First-principles data

PET-OMat-S (machine-learned potential) predicts that the (010) facet of ordered Pb2CdS1.5Se1.5 in C2/m, No. 12 (thickness t = 6.2 Å) has a specific surface energy of 0.44 J/m^2. r2SCAN gives the (110) facet of Ca2LaRh in Cmcm, No. 63 (thickness t = 3.7 Å) a WF of 2.48 eV. PBEsol predicts that substitutional phosphorus on the carbon site (site 1 of 4) in ordered Si3.5Ge1.5C2 in P1, No. 1 (site fraction 1/8) has a substitution energy of -0.02 eV. PET-OMAD-S (machine-learned potential) predicts that substitutional palladium on the gold site in La3Au2Ag3 in P31m, No. 157 (site fraction 1/6) has a substitution energy of -0.13 eV. r2SCAN predicts that K3CrH6 in Fm-3m, No. 225 (remark: doubtful) has a largest on-site spin moment of 2.321 Bohr magnetons. RPA@r2SCAN gives BaSrZnSeO6 in F-43m, No. 216 a formation enthalpy of -2.02 eV/atom. HSE06 gives the (11-20) facet of HfZr2NbN4 in R-3m, No. 166 (thickness t = 6.4 Å) a WF of 2.96 eV. r2SCAN+D4 predicts that a neutral hydrogen vacancy in Rb2ZnAsH in P21/m, No. 11 (cell size N_atoms = 30) has a total spin moment per cell of 1 Bohr magnetons and a largest on-site spin moment of 0.084 Bohr magnetons. In the lab, AlCu (C2/m) shows a volume of 14.03 Å³/atom (diffraction). r2SCAN gives AlCu in P21/m an atomic volume of 13.3 Å^3/atom. HSE06 predicts that FeRh2Co in I-4m2, No. 119 has a DOS within ~0.2 eV of EF of 0.378 states/eV per atom, a spin polarization near EF of -54.48 % and a largest on-site spin moment of 3.439 Bohr magnetons. r2SCAN+SOC gives the (10-10) surface of Au2Cu3In in P-62m (12.7 Å film) (remark: doubtful: the cells may differ in a second way, such as a distortion that only some of them made, so their differences needn't come from the stated change) a DOS within ~0.2 eV of EF of 0.297 states/eV per atom. optB88-vdW predicts that a thin film exposing the (100) face of SrScP (thickness t ≈ 10 Å (ordered-cell indices), Sn substitution at the outermost Sc sites) has a DOS within ~0.2 eV of EF of 0.832 states/eV per atom. r2SCAN+rVV10 gives substitutional zinc on the cobalt site in CsCl-type cobalt monosilicide in Pm-3m, No. 221 (site fraction 1/16) (remark: doubtful: it includes the strain energy of another functional's geometry) a substitution energy of 3.49 eV. r2SCAN predicts that substitutional vanadium on the niobium site (site 2 of 3) in Nb5Ir4Zn in P4/mmm, No. 123 (site fraction 1/20) has a substitution energy of 0.26 eV. r2SCAN gives MnNiCu2 in I-4m2, No. 119 a magnetic moment per atom of 1.09 μB per atom. r2SCAN predicts that Ag substituting for Mn in MgMnHfSe4 in Imma (1 in 4) (remark: doubtful: the moment doesn't fit the electron count, so bands are partly filled on this k-mesh) has a calculated energy separation between the highest filled and lowest empty states of 0.000 eV. HSE06+D3(BJ) predicts that the neutral lead self-interstitial in PbBrI in R-3m, No. 166 (24-atom simulation cell, with respect to the elemental phases) (remark: doubtful: it includes the strain energy of another functional's geometry) has an E_f of 1.70 eV. HISS gives the (11-20) facet of ordered LiBa0.5Sr0.5Sb in P-3m1, No. 164 (thickness t = 7.2 Å) an EA of 2.52 eV. rev-vdW-DF2 gives the (001) facet of Au3Sn2Ge2 in C2/m, No. 12 (thickness t = 6.2 Å) a DOS within ~0.2 eV of EF of 0.465 states/eV per atom. r2SCAN+SOC gives HfPd5Zn in P4/mmm, No. 123 a DOS within ~0.4 eV of EF of 0.486 states/eV per atom. B1WC gives substitutional chlorine on the sulfur site (site 7 of 7) in ordered SnPtS3.5Se0.5 in Pm, No. 6 (site fraction 1/14) a calculated widest DOS gap near the Fermi level EF of 1.141 eV, a calculated energy separation between the highest filled and lowest empty states of 1.141 eV, a total spin moment per cell of 0.993 Bohr magnetons and a largest on-site spin moment of 0.418 Bohr magnetons. HSE06 gives In substituting for Zn in BaAuZn2Si in I4mm (1 in 10) a DOS within ~0.4 eV of EF of 0.314 states/eV per atom. r2SCAN gives substitutional manganese on the copper site (8-fold site) in Sr5Cu3 in Fmmm, No. 69 (site fraction 1/12) a unit-cell parameter a of 11.62 Å, a lattice parameter b of 11.60 Å, a c-axis length of 15.92 Å, a ⟨d⟩ from the doped site to its 8 NNs of 3.581 Å and a volumetric strain based on volume per atom of 1.561 %. r2SCAN+rVV10 predicts that substitutional ruthenium on the iron site in FePd7 in Fm-3m, No. 225 (site fraction 1/4) (remark: doubtful: it includes the strain energy of another functional's geometry) has a substitution energy of 1.29 eV. Measurements on Sr3GeO (Pnma) find a = 7.15, b = 10.1, c = 7.13 Å (X-ray diffraction, on the paper's own axes). r2SCAN predicts that antiperovskite Sr3GeO in Pnma, No. 62 has a unit-cell parameter a of 7.152 Å, a lattice parameter b of 10.11 Å and a c-axis length of 7.134 Å. r2SCAN gives substitutional copper on the zinc site (14-fold site) in Ir4Zn3Si in I4/mmm, No. 139 (site fraction 1/12) a substitution energy of 0.97 eV. PBEsol gives the (100) facet of Mg2ScSn3 in Cmmm, No. 65 (thickness t = 4.5 Å) a WF of 3.83 eV. LDA predicts that a neutral H vacancy (site 2 of 3) in CsB3H8 in Cmcm (72-atom cell, from the pure elements) (remark: doubtful: it includes the strain energy of another functional's geometry) has an E_f of 1.81 eV. HSE06 predicts that Rb2MgFeH6 in P-3m1, No. 164 has a compression modulus of 23 GPa. r2SCAN+D3(BJ) gives an atomically thin sheet of TiSbSe4 in C2/m, No. 12 (2-layer-thick film) a DOS within ~0.2 eV of EF of 0.348 states/eV per atom. HISS predicts that the (001) facet of NaVF4 in P21/c, No. 14 (thickness t = 3.7 Å) has a largest on-site spin moment of 1.596 Bohr magnetons. HSE06 gives Ba2SrSnTe4 in Amm2 a crystallographic density Dx of 5.133 g/cm³, a mean nearest-neighbor separation of 3.282 Å, a unit-cell parameter a of 13.63 Å, a lattice parameter b of 9.583 Å, a c-axis length of 9.822 Å and a mean interatomic distance between barium and its 6 nearest neighbouring atoms of 3.447 Å.